Calculations on cadmium diarsenide (CdAs₂) (I4₁22) with LDA yield a volume of 24.1 Å³ per atom.

As measured, unstrained AgGaO2 (Pna21) has a volume of 13.59 Å³/atom (293 K, diffraction). With PET-OMAD-S (machine-learned potential), we obtain for α-silver gallium oxide (R3̄m) (-2% biaxial strain in the (0001) plane) a volume of 11.5 Å³ per atom.

Calculations on In₂GaAl₂As₅ (R3m) (at 1 GPa) with PET-OMat-S (machine-learned potential) yield a lowest optical phonon at the zone centre (negative if imaginary) of 35.68 cm⁻¹.

With PBEsol+D3(BJ), we obtain for Cs₂Hg₂Br₂ICl₃ (Pm) (remark: doubtful: it includes the strain energy of another functional's geometry) an energy of mixing from CsHgBrI2 and CsHgBrCl2 in the P21/m structure of -3.018 meV/atom.

With r2SCAN, we obtain for Mg₂Zn₃CdSe₆ (P1) a volume of 24.9 Å³ per atom.

Calculations on Fr₅CuO₂Po (P4/mmm) (+0.5% uniaxial strain along [110]) with r2SCAN+rVV10 yield a computed band gap of 0.28 eV.

With HSE06, we obtain for Zr₆In₃C₂As (Cm) a computed band gap of 0.00 eV.

With r2SCAN, we obtain for Mg₃CdO₄ (P3m1) an electron effective mass of 0.39 electron masses.

Experimentally, unstrained AgBC4N4 (cubic, P-43m) has a = 5.732 Å and a density of 1.964 g/cm³ (X-ray density). Calculations on silver tetracyanoborate (AgBC₄N₄) (P4̄3m) (+1.5% uniaxial strain along [111]) with r2SCAN yield a lattice constant a of 5.747 Å, a density of 1.950 g/cm³, a mean distance to the nearest neighbour of 1.302 Å, a shortest distance from N to its first shell of neighbours of 1.151 Å, a longest distance from N to its first shell of neighbours of 1.151 Å and a mean transverse strain of -0.679 %.

With LAK, we obtain for Ti2CP (P63/mmc) a density of states within about 0.2 eV of the Fermi level of 0.522 states/eV per atom.

Calculations on Hg₂Zn₃Se₄Te (R3m) (at 8 GPa) with r2SCANh yield a computed band gap of 0.82 eV.

In the lab, ZnSnO3 (phase not stated) shows a band gap of 3.5 eV (1e+20 carriers per cm³). Calculations on zinc metastannate (ZnSnO₃) (Amm2) with HSE06 yield a computed band gap of 2.21 eV.

With HSE06+D3, we obtain for Bi4P2Se3 (P-3m1) (remark: without LO-TO splitting) a highest zone-center phonon of 271 cm⁻¹.

Calculations on Sr2Au2AsPO8 (Amm2) with MACE-MPA-0 (machine-learned potential) yield a shear modulus (Hill average) of 30.43 GPa, a Young's modulus (Hill average) of 81.78 GPa, a Poisson's ratio (Hill average) of 0.344, a longitudinal speed of sound in a polycrystal of 4.527 km/s, a transverse speed of sound in a polycrystal of 2.210 km/s and an elastic Debye temperature of 297.8 K.

With mBEEF, we obtain for LuAl₃O₆ (R3) (remark: doubtful) a hole mass (harmonic mean over directions) of 2.356 m_e.

Calculations on MgZn₂WN₄ (I4̄2m) with B1WC yield a computed smallest direct gap of 3.523 eV.

Calculations on Pb5S4Se (C2/m) with HSE06 yield a formation energy of -0.57 eV per atom.

With r2SCAN, we obtain for Ni₃AgAu₂In₆ (R3̄) (+4.5% biaxial strain in the (0001) plane) a lowest optical phonon at the zone centre (negative if imaginary) of 55.04 cm⁻¹.

Calculations on Li₂MgBr₃Cl (Amm2) with r2SCAN yield a volume of 22.8 Å³ per atom.

With PBEsol, we obtain for TiAgGa (P4/nmm) a formation energy of -0.20 eV per atom.

Calculations on NbNiGe (P4/nmm) with LAK yield a formation energy of -0.45 eV per atom.

With TASK, we obtain for CdSnSb2 (I-42d) (remark: doubtful: so small a gap may close between the k-points) a computed band gap of 0.09 eV.

Calculations on W₂Ti₂CuAl₃ (P4mm) with rMS-RPBEl yield a volume of 15.2 Å³ per atom.

With HISS, we obtain for V₅RhSi₂ (P4̄m2) (on the lattice of V5RhGa2) a computed band gap of 0.00 eV.